{"compound": "AlSb", "space_group": "F-43m", "system": "-1% uniaxial strain along [110]", "method": "RS-DDH", "calculated smallest direct gap [eV]": 1.926, "lab value": "unstrained AlSb (F-43m): smallest direct gap = 2.3 eV"}
{"compound": "CdAlSbSe", "space_group": "R3m", "system": "ε_biax = -3% in the (0001) plane", "method": "PBEsol+D3(BJ)", "calculated smallest direct gap [eV]": 0.337}